Relaxed structures from a DFT study of Er on Al's site in AlSb (F-43m)

They can include metastable forms and reference structures, such as a clean host or a free molecule. Learned potentials proposed many of the starting structures, and made any amorphous part.

A periodic cell (Al26ErSb27), relaxed in HSE06 with forces of up to 0.10 eV/Å left:
54
Lattice="9.2372 0 -9.2372 0 9.2372 -9.2372 9.2372 9.2372 0" pbc="T T T"
Sb 10.804 10.829 -16.91
Sb 13.813 13.821 -16.946
Sb 16.737 16.751 -16.736
Al 12.306 9.256 -15.406
Al 9.238 6.107 -15.341
Sb 10.771 7.708 -13.863
Sb 7.694 10.786 -13.858
Sb 13.834 10.778 -13.876
Sb 10.766 13.822 -13.897
Sb 13.846 16.93 -13.865
Sb 16.923 13.831 -13.844
Al 12.309 6.171 -12.317
Al 9.229 9.239 -12.32
Al 15.364 9.26 -12.346
Al 12.306 12.313 -12.327
Al 15.39 15.392 -12.319
Sb 10.976 16.752 -10.969
Sb 16.832 10.9 -10.877
Sb 10.771 4.63 -10.781
Sb 7.689 7.703 -10.785
Sb 13.855 7.708 -10.779
Sb 4.618 10.786 -10.781
Sb 10.77 10.781 -10.781
Sb 13.867 13.829 -10.786
Sb 7.696 13.868 -10.778
Er 9.177 18.272 -9.295
Al 6.141 3.099 -9.23
Al 3.134 6.106 -9.232
Al 15.33 6.107 -9.237
Al 9.229 6.165 -9.244
Al 6.153 9.239 -9.244
Al 12.309 9.241 -9.24
Al 9.232 12.317 -9.241
Sb 7.695 4.63 -7.701
Sb 4.612 7.707 -7.701
Sb 10.769 7.703 -7.704
Sb 7.693 10.781 -7.703
Sb 13.845 10.787 -7.702
Sb 10.772 13.86 -7.701
Al 3.077 3.088 -6.156
Al 9.228 3.072 -6.176
Al 6.159 6.17 -6.162
Al 12.303 6.152 -6.171
Al 9.234 9.241 -6.164
Al 6.146 12.312 -6.168
Al 6.108 0.023 -6.118
Sb 4.617 4.637 -4.62
Sb 7.697 7.709 -4.615
Sb 10.769 10.785 -4.626
Al 3.119 0.022 -3.127
Al 0.002 3.099 -3.095
Al 6.155 3.089 -3.083
Al 9.24 6.107 -3.141
Al 3.061 3.072 -0.012

A periodic cell (Al26ErSb27, charge -1, net moment 1 μB), relaxed in HSE06:
54
Lattice="9.2372 0 -9.2372 0 9.2372 -9.2372 9.2372 9.2372 0" pbc="T T T"
Al 12.175 12.168 -18.422
Al 15.275 15.352 -18.245
Sb 10.49 10.509 -17.224
Sb 13.753 13.713 -16.907
Sb 16.939 16.954 -16.851
Al 12.183 9.342 -15.53
Al 9.288 12.168 -15.54
Al 9.237 6.182 -15.351
Al 6.149 9.236 -15.358
Al 15.415 12.306 -15.36
Al 12.329 15.37 -15.385
Sb 10.808 13.712 -13.964
Sb 13.798 10.758 -13.917
Sb 10.807 7.745 -13.847
Sb 7.709 10.813 -13.84
Sb 16.948 13.867 -13.836
Sb 13.859 16.93 -13.849
Al 9.475 15.342 -12.43
Al 9.256 3.13 -12.29
Al 6.175 6.17 -12.298
Al 12.353 6.228 -12.274
Al 3.115 9.236 -12.317
Al 9.248 9.26 -12.305
Al 15.411 9.468 -12.293
Al 12.352 12.304 -12.301
Al 6.194 12.378 -12.281
Sb 10.827 4.652 -10.752
Sb 7.718 7.715 -10.757
Sb 4.637 10.813 -10.762
Sb 13.872 13.866 -10.765
Sb 10.854 16.954 -10.767
Sb 13.888 7.768 -10.694
Sb 10.793 10.794 -10.745
Sb 17.059 10.905 -10.654
Sb 7.746 13.959 -10.732
Al 6.179 3.127 -9.22
Al 3.122 6.181 -9.236
Al 9.257 6.164 -9.216
Al 6.172 9.259 -9.224
Al 12.342 9.278 -9.165
Al 9.279 12.361 -9.197
Sb 4.63 7.744 -7.666
Sb 10.803 7.709 -7.67
Sb 7.734 10.793 -7.679
Sb 13.886 10.832 -7.653
Sb 10.809 13.912 -7.663
Sb 7.719 4.651 -7.649
Al 3.115 3.137 -6.117
Al 6.202 6.229 -6.116
Al 9.31 9.275 -6.128
Sb 4.657 4.694 -4.577
Sb 7.786 7.763 -4.574
Sb 10.82 10.831 -4.581
Er 7.933 7.957 -1.298

A periodic cell (Al26ErSb27, charge -2, net moment 2 μB), relaxed in HSE06:
54
Lattice="9.2372 0 -9.2372 0 9.2372 -9.2372 9.2372 9.2372 0" pbc="T T T"
Al 12.185 12.186 -18.416
Al 15.338 15.355 -18.284
Sb 10.492 10.525 -17.223
Sb 13.767 13.758 -16.929
Sb 16.969 16.994 -16.877
Al 12.182 9.342 -15.532
Al 9.296 12.185 -15.529
Al 9.213 6.181 -15.374
Al 6.169 9.223 -15.363
Al 15.4 12.318 -15.377
Al 12.323 15.382 -15.383
Sb 10.8 7.731 -13.859
Sb 13.793 10.765 -13.918
Sb 10.775 13.76 -13.94
Sb 7.707 10.818 -13.845
Sb 16.95 13.855 -13.836
Sb 13.859 16.932 -13.844
Al 9.436 15.363 -12.361
Al 9.237 3.102 -12.273
Al 6.173 6.162 -12.3
Al 12.359 6.239 -12.266
Al 3.112 9.228 -12.294
Al 9.252 9.262 -12.312
Al 15.415 9.477 -12.299
Al 12.334 12.319 -12.314
Al 6.205 12.374 -12.27
Sb 10.822 4.648 -10.763
Sb 7.716 7.714 -10.759
Sb 4.637 10.82 -10.762
Sb 13.873 13.855 -10.761
Sb 13.885 7.795 -10.706
Sb 10.798 10.795 -10.744
Sb 7.761 13.877 -10.706
Sb 10.835 17.007 -10.727
Sb 17.085 10.836 -10.627
Al 3.102 6.184 -9.258
Al 6.199 3.099 -9.239
Al 9.259 6.163 -9.215
Al 6.169 9.262 -9.218
Al 12.346 9.276 -9.179
Al 9.291 12.345 -9.185
Sb 7.711 4.646 -7.654
Sb 4.62 7.731 -7.671
Sb 10.801 7.719 -7.673
Sb 7.737 10.793 -7.671
Sb 13.894 10.826 -7.652
Sb 10.819 13.903 -7.655
Al 3.127 3.133 -6.11
Al 6.209 6.235 -6.114
Al 9.303 9.275 -6.122
Sb 4.668 4.692 -4.568
Sb 7.767 7.795 -4.589
Sb 10.826 10.828 -4.575
Er 7.883 7.877 -1.352

A periodic cell (Al26ErSb27, charge -4), relaxed in HSE06 with forces of up to 0.11 eV/Å left:
54
Lattice="9.2372 0 -9.2372 0 9.2372 -9.2372 9.2372 9.2372 0" pbc="T T T"
Al 12.19 12.189 -18.411
Al 15.357 15.344 -18.307
Sb 10.498 10.523 -17.214
Sb 13.776 13.774 -16.935
Sb 17.009 17.008 -16.935
Al 12.192 9.35 -15.515
Al 9.299 12.193 -15.524
Al 12.317 15.383 -15.378
Al 18.432 15.412 -15.399
Al 15.424 18.425 -15.398
Sb 10.8 7.713 -13.869
Sb 7.699 10.815 -13.858
Sb 13.807 10.777 -13.9
Sb 10.761 13.783 -13.923
Sb 13.861 16.937 -13.851
Sb 16.952 13.855 -13.837
Al 9.421 15.412 -12.376
Al 9.215 3.069 -12.269
Al 6.17 6.163 -12.302
Al 3.095 9.21 -12.29
Al 9.261 9.263 -12.319
Al 15.402 9.48 -12.266
Al 12.318 12.314 -12.309
Al 12.375 6.245 -12.244
Al 6.231 12.383 -12.244
Sb 10.816 4.636 -10.776
Sb 7.721 7.712 -10.752
Sb 4.631 10.822 -10.771
Sb 13.859 13.863 -10.759
Sb 13.866 7.834 -10.683
Sb 10.8 10.789 -10.725
Sb 7.772 13.858 -10.662
Sb 10.788 17.066 -10.697
Sb 17.12 10.802 -10.589
Al 15.43 12.307 -9.271
Al 12.304 15.434 -9.287
Al 9.26 6.142 -9.208
Al 6.164 9.266 -9.209
Al 12.347 9.258 -9.168
Al 9.3 12.35 -9.183
Sb 7.686 4.632 -7.658
Sb 4.604 7.721 -7.674
Sb 10.803 7.709 -7.673
Sb 7.763 10.791 -7.674
Sb 13.896 10.824 -7.649
Sb 10.837 13.892 -7.646
Al 6.171 12.31 -6.154
Al 3.151 3.131 -6.094
Al 6.224 6.249 -6.101
Al 9.32 9.258 -6.124
Sb 4.688 4.696 -4.551
Sb 7.76 7.869 -4.617
Sb 10.831 10.834 -4.58
Er 7.824 7.835 -1.427

A periodic cell (Al26ErSb27, charge -3, net moment 1 μB), relaxed in HSE06:
54
Lattice="9.2372 0 -9.2372 0 9.2372 -9.2372 9.2372 9.2372 0" pbc="T T T"
Al 12.183 12.183 -18.416
Al 15.29 15.403 -18.283
Sb 10.5 10.513 -17.218
Sb 13.779 13.751 -16.936
Sb 16.99 17.014 -16.914
Al 12.2 9.353 -15.515
Al 9.296 12.177 -15.534
Al 9.201 6.194 -15.388
Al 12.331 15.365 -15.388
Al 15.402 18.444 -15.391
Sb 10.8 7.73 -13.864
Sb 7.696 10.812 -13.855
Sb 13.825 10.766 -13.897
Sb 10.788 13.738 -13.942
Sb 13.853 16.939 -13.853
Sb 16.954 13.865 -13.839
Al 9.454 15.366 -12.395
Al 9.218 3.087 -12.272
Al 6.167 6.168 -12.303
Al 12.359 6.248 -12.251
Al 9.253 9.267 -12.314
Al 15.428 9.462 -12.269
Al 12.341 12.3 -12.302
Al 6.22 12.384 -12.255
Al 12.319 18.442 -12.293
Sb 10.817 4.639 -10.774
Sb 7.721 7.713 -10.755
Sb 4.625 10.813 -10.772
Sb 13.868 13.862 -10.758
Sb 13.837 7.833 -10.683
Sb 10.797 10.788 -10.726
Sb 7.786 13.913 -10.712
Sb 10.783 17.01 -10.712
Sb 17.13 10.832 -10.588
Al 6.195 3.078 -9.262
Al 3.087 6.194 -9.269
Al 9.259 6.143 -9.21
Al 6.167 9.266 -9.216
Al 9.29 12.358 -9.195
Al 12.337 9.27 -9.147
Sb 7.695 4.63 -7.659
Sb 4.616 7.729 -7.67
Sb 10.802 7.702 -7.666
Sb 7.758 10.789 -7.675
Sb 10.821 13.907 -7.651
Sb 13.888 10.84 -7.649
Al 3.135 3.14 -6.096
Al 6.226 6.244 -6.108
Al 9.322 9.259 -6.122
Al 6.179 12.309 -6.141
Sb 4.676 4.71 -4.555
Sb 7.812 7.796 -4.607
Sb 10.823 10.835 -4.575
Er 7.824 7.862 -1.395

A periodic cell (Al26ErSb27, charge +2), relaxed in DD-RSH-CAM with forces of up to 0.10 eV/Å left:
54
Lattice="9.2372 0 -9.2372 0 9.2372 -9.2372 9.2372 9.2372 0" pbc="T T T"
Sb 10.609 10.468 -17.105
Sb 13.754 13.728 -16.947
Sb 16.363 16.828 -16.382
Al 9.246 12.157 -15.516
Al 12.285 9.249 -15.427
Al 15.365 12.299 -15.38
Al 9.142 6.208 -15.216
Sb 10.764 13.728 -13.959
Sb 13.847 10.728 -13.865
Sb 13.845 16.79 -13.866
Sb 10.768 7.749 -13.804
Sb 16.928 13.73 -13.769
Sb 7.71 10.902 -13.727
Al 6.221 6.109 -12.251
Al 12.257 6.151 -12.278
Al 15.405 9.245 -12.303
Al 9.227 9.266 -12.262
Al 12.33 12.299 -12.347
Sb 11.329 16.828 -11.347
Sb 10.752 4.543 -10.769
Sb 7.722 7.693 -10.752
Sb 13.786 7.743 -10.785
Sb 4.752 10.906 -10.757
Sb 10.748 10.861 -10.763
Sb 13.938 13.731 -10.783
Sb 7.779 14.139 -10.694
Sb 17.075 10.477 -10.632
Al 3.257 6.21 -9.326
Al 15.495 12.168 -9.26
Er 9.219 17.314 -9.254
Al 9.228 6.09 -9.245
Al 15.202 6.2 -9.164
Al 6.215 9.266 -9.242
Al 12.247 9.264 -9.244
Al 2.958 12.161 -9.23
Al 9.23 12.426 -9.242
Sb 10.675 14.15 -7.798
Sb 7.707 4.542 -7.719
Sb 4.674 7.749 -7.701
Sb 10.736 7.691 -7.738
Sb 7.714 10.86 -7.72
Sb 13.703 10.911 -7.731
Al 3.007 3.334 -6.227
Al 12.235 6.103 -6.241
Al 6.2 6.152 -6.212
Al 9.233 9.263 -6.222
Al 5.926 0.387 -5.95
Sb 10.748 10.906 -4.764
Sb 7.692 7.744 -4.682
Sb 4.61 4.732 -4.627
Al 3.293 0.386 -3.303
Al 9.314 6.199 -3.271
Al 6.209 3.327 -3.029
Al 9.211 12.164 -2.977

A periodic cell (Al26ErSb27, charge +1, net moment 1 μB), relaxed in DD-RSH-CAM with forces of up to 0.14 eV/Å left:
54
Lattice="9.2372 0 -9.2372 0 9.2372 -9.2372 9.2372 9.2372 0" pbc="T T T"
Sb 10.693 10.662 -17.022
Sb 13.775 13.787 -16.934
Sb 16.546 16.711 -16.543
Al 12.29 9.255 -15.422
Al 15.373 12.316 -15.392
Al 9.227 6.129 -15.282
Sb 13.836 10.759 -13.875
Sb 10.777 13.787 -13.937
Sb 13.845 16.917 -13.865
Sb 10.771 7.729 -13.833
Sb 7.708 10.844 -13.811
Sb 16.913 13.798 -13.802
Al 6.171 6.169 -12.3
Al 12.296 6.166 -12.305
Al 9.227 9.259 -12.3
Al 15.384 9.261 -12.326
Al 12.318 12.315 -12.338
Al 18.463 12.283 -12.277
Sb 11.17 16.71 -11.164
Sb 10.764 4.612 -10.776
Sb 7.701 7.711 -10.772
Sb 13.827 7.728 -10.78
Sb 16.953 10.726 -10.753
Sb 4.666 10.847 -10.764
Sb 10.767 10.815 -10.78
Sb 13.906 13.797 -10.796
Sb 7.728 13.957 -10.745
Er 9.171 17.803 -9.304
Al 12.242 3.022 -9.238
Al 3.192 6.13 -9.242
Al 15.272 6.129 -9.226
Al 9.228 6.151 -9.245
Al 6.174 9.259 -9.245
Al 12.288 9.259 -9.241
Al 9.233 12.349 -9.24
Al 15.431 12.285 -9.244
Sb 7.7 4.612 -7.707
Sb 4.644 7.729 -7.699
Sb 10.755 7.712 -7.718
Sb 7.694 10.815 -7.705
Sb 13.797 10.843 -7.72
Sb 10.74 13.948 -7.732
Al 9.24 3.019 -6.232
Al 3.053 3.173 -6.18
Al 6.172 6.165 -6.174
Al 12.284 6.165 -6.191
Al 9.234 9.259 -6.184
Al 6.047 0.181 -6.059
Sb 10.754 10.841 -4.672
Sb 4.614 4.667 -4.623
Sb 7.696 7.729 -4.642
Al 3.181 0.18 -3.186
Al 9.251 6.127 -3.202
Al 6.175 3.18 -3.063

A periodic cell (Al26ErSb27), relaxed in DD-RSH-CAM with forces of up to 0.16 eV/Å left:
54
Lattice="9.2372 0 -9.2372 0 9.2372 -9.2372 9.2372 9.2372 0" pbc="T T T"
Sb 10.805 10.832 -16.909
Sb 13.812 13.821 -16.945
Sb 16.727 16.742 -16.724
Al 12.306 9.257 -15.405
Sb 10.772 7.709 -13.863
Sb 7.695 10.787 -13.856
Sb 13.834 10.78 -13.876
Sb 10.766 13.822 -13.898
Sb 13.846 16.93 -13.865
Sb 16.922 13.83 -13.843
Al 12.31 6.171 -12.317
Al 9.229 9.239 -12.32
Al 15.364 9.26 -12.347
Al 12.306 12.313 -12.327
Al 15.39 15.392 -12.319
Sb 10.989 16.743 -10.979
Sb 16.828 10.907 -10.88
Sb 10.772 4.631 -10.781
Sb 7.689 7.703 -10.784
Sb 13.855 7.709 -10.779
Sb 4.62 10.787 -10.78
Sb 10.77 10.781 -10.781
Sb 13.868 13.829 -10.786
Sb 7.697 13.868 -10.777
Er 9.174 18.26 -9.298
Al 6.139 3.101 -9.228
Al 3.137 6.104 -9.23
Al 15.329 6.105 -9.238
Al 9.229 6.165 -9.244
Al 6.153 9.239 -9.244
Al 12.308 9.241 -9.24
Al 9.232 12.316 -9.241
Sb 7.695 4.631 -7.7
Sb 4.613 7.708 -7.7
Sb 10.769 7.703 -7.704
Sb 7.693 10.781 -7.704
Sb 13.843 10.787 -7.703
Sb 10.772 13.859 -7.701
Al 3.077 3.088 -6.156
Al 9.227 3.073 -6.176
Al 6.159 6.171 -6.162
Al 12.302 6.152 -6.171
Al 9.233 9.241 -6.165
Al 6.146 12.312 -6.168
Al 6.106 0.027 -6.115
Al 0.003 6.105 -6.101
Sb 4.616 4.637 -4.62
Sb 7.697 7.71 -4.615
Sb 10.769 10.786 -4.627
Al 3.121 0.026 -3.13
Al 0.004 3.101 -3.097
Al 6.156 3.09 -3.083
Al 9.239 6.106 -3.143
Al 3.062 3.073 -0.013

A periodic cell (Al26ErSb27, charge -1, net moment 1 μB), relaxed in DD-RSH-CAM:
54
Lattice="9.2372 0 -9.2372 0 9.2372 -9.2372 9.2372 9.2372 0" pbc="T T T"
Al 12.169 12.162 -18.424
Al 15.275 15.351 -18.242
Sb 10.474 10.497 -17.24
Sb 13.749 13.71 -16.91
Sb 16.944 16.958 -16.844
Al 12.176 9.344 -15.537
Al 9.287 12.162 -15.545
Al 6.148 9.238 -15.355
Al 15.414 12.306 -15.362
Al 12.329 15.368 -15.386
Al 9.239 6.18 -15.348
Sb 10.805 13.708 -13.969
Sb 13.792 10.759 -13.923
Sb 10.809 7.746 -13.847
Sb 7.71 10.815 -13.839
Sb 16.947 13.866 -13.835
Sb 13.858 16.929 -13.85
Al 9.478 15.341 -12.43
Al 9.258 3.131 -12.29
Al 6.175 6.171 -12.298
Al 12.355 6.23 -12.273
Al 3.118 9.238 -12.318
Al 9.248 9.259 -12.305
Al 15.409 9.477 -12.295
Al 12.351 12.304 -12.302
Al 6.195 12.38 -12.28
Sb 10.829 4.653 -10.751
Sb 7.718 7.715 -10.756
Sb 4.639 10.815 -10.762
Sb 13.873 13.866 -10.766
Sb 10.86 16.958 -10.761
Sb 13.89 7.771 -10.696
Sb 10.794 10.794 -10.745
Sb 7.748 13.958 -10.73
Sb 17.066 10.907 -10.647
Al 6.179 3.128 -9.218
Al 3.126 6.179 -9.233
Al 9.257 6.164 -9.216
Al 6.172 9.259 -9.224
Al 12.342 9.279 -9.165
Al 9.28 12.36 -9.196
Sb 4.63 7.746 -7.664
Sb 10.803 7.709 -7.67
Sb 7.734 10.793 -7.679
Sb 13.886 10.833 -7.653
Sb 10.809 13.912 -7.663
Sb 7.719 4.652 -7.647
Al 3.115 3.137 -6.117
Al 6.202 6.231 -6.114
Al 9.31 9.275 -6.127
Sb 4.657 4.694 -4.577
Sb 7.785 7.765 -4.572
Sb 10.82 10.831 -4.581
Er 7.932 7.95 -1.299

A periodic cell (Al26ErSb27, charge -2, net moment 2 μB), relaxed in DD-RSH-CAM:
54
Lattice="9.2372 0 -9.2372 0 9.2372 -9.2372 9.2372 9.2372 0" pbc="T T T"
Al 12.184 12.183 -18.415
Al 15.33 15.345 -18.273
Sb 10.485 10.518 -17.23
Sb 13.758 13.752 -16.919
Sb 16.966 16.988 -16.862
Al 12.179 9.338 -15.534
Al 9.297 12.182 -15.53
Al 9.22 6.174 -15.368
Al 6.165 9.229 -15.359
Al 15.405 12.319 -15.376
Al 12.324 15.388 -15.381
Sb 10.802 7.731 -13.854
Sb 13.784 10.776 -13.927
Sb 10.785 13.754 -13.948
Sb 7.708 10.82 -13.841
Sb 16.948 13.859 -13.833
Sb 13.863 16.934 -13.844
Al 9.447 15.356 -12.37
Al 9.242 3.107 -12.278
Al 6.174 6.165 -12.298
Al 12.363 6.233 -12.267
Al 3.119 9.234 -12.3
Al 9.252 9.261 -12.311
Al 15.403 9.486 -12.309
Al 12.334 12.32 -12.309
Al 6.203 12.377 -12.272
Sb 10.823 4.65 -10.759
Sb 7.718 7.716 -10.757
Sb 4.639 10.823 -10.761
Sb 13.874 13.86 -10.763
Sb 13.891 7.793 -10.706
Sb 10.798 10.794 -10.744
Sb 7.76 13.883 -10.706
Sb 10.85 17.004 -10.732
Sb 17.077 10.85 -10.635
Al 3.107 6.178 -9.253
Al 6.192 3.105 -9.235
Al 9.258 6.163 -9.215
Al 6.168 9.261 -9.22
Al 12.347 9.276 -9.178
Al 9.29 12.344 -9.187
Sb 7.713 4.647 -7.653
Sb 4.624 7.731 -7.67
Sb 10.8 7.718 -7.674
Sb 7.736 10.793 -7.673
Sb 13.892 10.825 -7.654
Sb 10.817 13.9 -7.657
Al 3.125 3.13 -6.112
Al 6.208 6.23 -6.11
Al 9.303 9.276 -6.122
Sb 4.665 4.687 -4.571
Sb 7.767 7.795 -4.584
Sb 10.825 10.828 -4.578
Er 7.881 7.875 -1.353

A periodic cell (Al26ErSb27, charge -4), relaxed in DD-RSH-CAM with forces of up to 0.11 eV/Å left:
54
Lattice="9.2372 0 -9.2372 0 9.2372 -9.2372 9.2372 9.2372 0" pbc="T T T"
Al 12.182 12.182 -18.41
Al 15.355 15.342 -18.299
Sb 10.481 10.507 -17.231
Sb 13.77 13.768 -16.935
Sb 17.015 17.012 -16.93
Al 12.184 9.352 -15.523
Al 9.301 12.186 -15.531
Al 12.318 15.382 -15.377
Al 18.435 15.41 -15.396
Al 15.423 18.427 -15.395
Sb 10.802 7.716 -13.87
Sb 7.701 10.818 -13.858
Sb 13.801 10.778 -13.907
Sb 10.761 13.778 -13.929
Sb 13.861 16.937 -13.85
Sb 16.952 13.856 -13.836
Al 9.429 15.409 -12.376
Al 9.217 3.071 -12.269
Al 6.171 6.163 -12.3
Al 3.098 9.213 -12.29
Al 9.26 9.262 -12.32
Al 15.4 9.493 -12.268
Al 12.318 12.314 -12.31
Al 12.375 6.245 -12.247
Al 6.231 12.383 -12.244
Sb 10.817 4.636 -10.774
Sb 7.722 7.712 -10.751
Sb 4.631 10.825 -10.769
Sb 13.859 13.863 -10.759
Sb 13.871 7.833 -10.686
Sb 10.8 10.789 -10.726
Sb 7.774 13.863 -10.664
Sb 10.792 17.071 -10.691
Sb 17.128 10.806 -10.581
Al 15.429 12.309 -9.268
Al 12.306 15.433 -9.284
Al 9.259 6.14 -9.209
Al 6.163 9.266 -9.21
Al 12.347 9.259 -9.168
Al 9.301 12.349 -9.183
Sb 7.688 4.631 -7.656
Sb 4.602 7.724 -7.672
Sb 10.803 7.708 -7.673
Sb 7.762 10.792 -7.675
Sb 13.896 10.825 -7.65
Sb 10.838 13.892 -7.646
Al 6.171 12.311 -6.153
Al 3.151 3.131 -6.094
Al 6.222 6.248 -6.102
Al 9.319 9.258 -6.123
Sb 4.688 4.695 -4.551
Sb 7.757 7.867 -4.611
Sb 10.831 10.835 -4.58
Er 7.827 7.838 -1.422

A periodic cell (Al26ErSb27, charge -3, net moment 1 μB), relaxed in DD-RSH-CAM with forces of up to 0.11 eV/Å left:
54
Lattice="9.2372 0 -9.2372 0 9.2372 -9.2372 9.2372 9.2372 0" pbc="T T T"
Al 12.176 12.176 -18.415
Al 15.289 15.4 -18.277
Sb 10.483 10.498 -17.235
Sb 13.774 13.745 -16.937
Sb 16.997 17.018 -16.91
Al 12.192 9.356 -15.523
Al 9.297 12.17 -15.54
Al 9.204 6.192 -15.385
Al 12.331 15.364 -15.387
Al 15.402 18.446 -15.389
Sb 10.802 7.733 -13.865
Sb 7.698 10.814 -13.856
Sb 13.818 10.768 -13.904
Sb 10.787 13.733 -13.946
Sb 13.853 16.939 -13.853
Sb 16.954 13.865 -13.838
Al 9.462 15.364 -12.394
Al 9.22 3.089 -12.273
Al 6.167 6.169 -12.303
Al 12.359 6.248 -12.253
Al 3.085 9.208 -12.293
Al 9.253 9.266 -12.315
Al 15.426 9.475 -12.272
Al 12.341 12.3 -12.302
Al 6.22 12.384 -12.255
Sb 10.819 4.638 -10.772
Sb 7.722 7.713 -10.754
Sb 4.625 10.816 -10.77
Sb 13.868 13.863 -10.758
Sb 13.843 7.833 -10.687
Sb 10.796 10.788 -10.727
Sb 7.786 13.915 -10.711
Sb 10.788 17.015 -10.705
Sb 17.138 10.835 -10.58
Al 6.195 3.08 -9.26
Al 3.089 6.193 -9.267
Al 9.259 6.142 -9.21
Al 6.166 9.265 -9.216
Al 9.291 12.358 -9.194
Al 12.337 9.27 -9.148
Sb 7.697 4.63 -7.657
Sb 4.615 7.732 -7.668
Sb 10.802 7.701 -7.666
Sb 7.757 10.789 -7.675
Sb 10.821 13.907 -7.65
Sb 13.888 10.841 -7.649
Al 3.135 3.14 -6.095
Al 6.224 6.243 -6.108
Al 9.322 9.26 -6.121
Al 6.179 12.309 -6.142
Sb 4.676 4.71 -4.555
Sb 7.808 7.797 -4.601
Sb 10.823 10.836 -4.575
Er 7.829 7.863 -1.392
